Simulation summary

| compound | symmetry | system | measured | method | remark | result |
|---|---|---|---|---|---|---|
| tetragonal HfZr4N5 | I4/m | -1.5% strain applied along the [001] axis | - | DFT-LDA | - | density of states within about 0.2 eV of the Fermi level 0.301 states/eV per atom; energy relative to the unstrained cell 5.384 meV/atom; uniaxial stress, positive in tension -10.13 GPa |
| B2 CoTi | Pm-3m | - | - | DFT (PBE) | - | density of states within about 0.2 eV of the Fermi level 0.858 states/eV per atom; mean Fermi velocity 3.482 10⁵ m/s; spin polarisation near the Fermi level 47.14 %; largest spin moment on one atom 0.964 μB |
| orthorhombic TiVO4 | Cmmm | -1% strain applied along the [001] axis | - | DFT (PBE) | - | density of states within about 0.2 eV of the Fermi level 0.455 states/eV per atom; spin polarisation near the Fermi level 99.13 %; largest spin moment on one atom 0.766 μB; energy relative to the unstrained cell 1.230 meV/atom; uniaxial stress, positive in tension -3.894 GPa |
| hcp gold | - | - | - | DFT (PBEsol) | - | density of states within about 0.2 eV of the Fermi level 0.304 states/eV per atom; mean Fermi velocity 12.61 10⁵ m/s |
| tetragonal Ni5Zn2Al3 | P4/mmm | +2% (100) biaxial strain | - | WC | - | density of states within about 0.2 eV of the Fermi level 0.494 states/eV per atom |
| tetragonal CsTiICl2 | P4/mmm | -2.25% strain applied along the [100] axis | - | DFT (PBE) | - | density of states within about 0.2 eV of the Fermi level 0.674 states/eV per atom; spin polarisation near the Fermi level 100 %; largest spin moment on one atom 1.444 μB |
| La2PdCoSi4 | Amm2 | - | - | r2SCAN+rVV10 | - | density of states within about 0.2 eV of the Fermi level 0.325 states/eV per atom |
| rhombohedral Hf3VC2N2 | R3m | - | - | optB86b-vdW | - | density of states within about 0.2 eV of the Fermi level 0.355 states/eV per atom |
| WC-type niobium nitride | - | under 3 GPa | NbN (Fm-3m): plasma energy 7.17 eV (film, 295 K, Drude-Lorentz fit to published optical spectra) | DFT (PBEsol) | - | density of states within about 0.2 eV of the Fermi level 0.119 states/eV per atom; Drude plasma energy (mean over directions) 1.709 eV; resistivity times mean free path, ρλ (mean over directions) 54.66 10⁻¹⁶ Ω m²; resistivity times mean free path, ρλ (in the basal plane) 49.01 10⁻¹⁶ Ω m²; resistivity times mean free path, ρλ (along c) 71.04 10⁻¹⁶ Ω m² |
| L10 AuAg | - | +1% (100) biaxial strain | - | revTPSS | - | density of states within about 0.2 eV of the Fermi level 0.252 states/eV per atom; mean Fermi velocity 11.45 10⁵ m/s |
| NaPb3 | Pm-3m | - | - | DFT (PBEsol) | - | density of states within about 0.2 eV of the Fermi level 0.505 states/eV per atom; shear modulus (Hill average) 13.35 GPa; Young's modulus (Hill average) 35.91 GPa; elastic constant C11 50.68 GPa; elastic constant C12 32.72 GPa; elastic constant C44 17.40 GPa |
| rhombohedral IrNi2Cu2 | R-3m | fixed CoNi2Cu2 cell | - | DFT (r2SCAN) | - | density of states within about 0.2 eV of the Fermi level 0.904 states/eV per atom |
| HoAs | Fm-3m | - | - | revTPSS | not the ground state | density of states within about 0.2 eV of the Fermi level 0.471 states/eV per atom; mean Fermi velocity 1.399 10⁵ m/s; spin polarisation near the Fermi level -65.68 %; largest spin moment on one atom 3.749 μB |
| TaPtSe4 | P2/m | - | - | rev-vdW-DF2 | - | density of states within about 0.2 eV of the Fermi level 0.547 states/eV per atom |
| Bi2Te3-type indium(III) telluride | R-3m | fixed Sb2Te3 cell | - | r2SCAN+rVV10 | - | density of states within about 0.2 eV of the Fermi level 0.340 states/eV per atom |
| trigonal AuPdSn2 | P-3m1 | - | - | DFT (PBE) | - | density of states within about 0.2 eV of the Fermi level 0.387 states/eV per atom; mean Fermi velocity 8.966 10⁵ m/s |
| hexagonal TaMo2CN2 | P-6m2 | - | - | DFT-LDA | - | density of states within about 0.2 eV of the Fermi level 0.306 states/eV per atom |
| rhombohedral PdNi6 | R-3 | - | - | DFT (PBE) | - | density of states within about 0.2 eV of the Fermi level 1.712 states/eV per atom; spin polarisation near the Fermi level -80.07 %; largest spin moment on one atom 0.688 μB |
| trigonal AlPAs2 | P-3m1 | - | - | rVV10 | - | density of states within about 0.2 eV of the Fermi level 0.242 states/eV per atom |
| Mo2Ru2CN3 | P3m1 | - | - | DFT (PBE) | - | density of states within about 0.2 eV of the Fermi level 0.838 states/eV per atom |
| cubic iron (Fe) | Im-3m | -1.6% (001) biaxial strain | unstrained Fe (α, Im-3m): ordered moment 2.175 μB (for Fe, 300 K, spin moment) | DFT (PBE) | - | density of states within about 0.2 eV of the Fermi level 0.872 states/eV per atom; mean Fermi velocity 4.509 10⁵ m/s; spin polarisation near the Fermi level 43.55 %; largest spin moment on one atom 2.075 μB |
| trigonal TaMoSe3Te | P3m1 | - | - | SCAN | - | density of states within about 0.2 eV of the Fermi level 0.593 states/eV per atom |
| RuCoAl | I4mm | - | - | DFT (PBEsol) | - | density of states within about 0.2 eV of the Fermi level 0.783 states/eV per atom; mean Fermi velocity 2.860 10⁵ m/s; spin polarisation near the Fermi level 12.52 %; largest spin moment on one atom 1.425 μB |
| tetragonal BaNi2P2 | I4/mmm | +2% (001) biaxial strain | - | DFT (PBE) | - | density of states within about 0.2 eV of the Fermi level 0.719 states/eV per atom; energy relative to the unstrained cell 4.856 meV/atom; mean in-plane stress, positive in tension 2.162 GPa |
| rhombohedral Co3Cu3Sn2 | R-3m | - | - | optB88-vdW | - | density of states within about 0.2 eV of the Fermi level 1.091 states/eV per atom; spin polarisation near the Fermi level -61.62 %; largest spin moment on one atom 1.565 μB |
| monoclinic Pt3PdGeSi3 | Pm | under 5 GPa | - | DFT (PBEsol) | - | density of states within about 0.2 eV of the Fermi level 0.242 states/eV per atom |
| B2 AuZn | - | - | - | DFT (PBE) | - | density of states within about 0.2 eV of the Fermi level 0.224 states/eV per atom |
| rhombohedral La2Au4AgAl | R-3m | fixed La2Au4AgPb cell | - | optB86b-vdW | - | density of states within about 0.2 eV of the Fermi level 0.573 states/eV per atom |
| tetragonal ZrVC2 | P4/mmm | - | - | DFT (PBE) | - | density of states within about 0.2 eV of the Fermi level 0.493 states/eV per atom; mean Fermi velocity 3.922 10⁵ m/s |
| tetragonal Cr2Fe2C | P4/mmm | +2% strain applied along the [001] axis | - | DFT-LDA | doubtful: the average over energy may be far from the value at the Fermi level itself, and can even change the other way | density of states within about 0.2 eV of the Fermi level 0.898 states/eV per atom |
| monoclinic Pt3CoB4 | Pm | - | - | DFT (PBEsol) | - | density of states within about 0.2 eV of the Fermi level 0.243 states/eV per atom |
| monoclinic iridium ditelluride (IrTe2) | C2/m | +1% (001) biaxial strain | - | TPSS | - | density of states within about 0.2 eV of the Fermi level 0.209 states/eV per atom |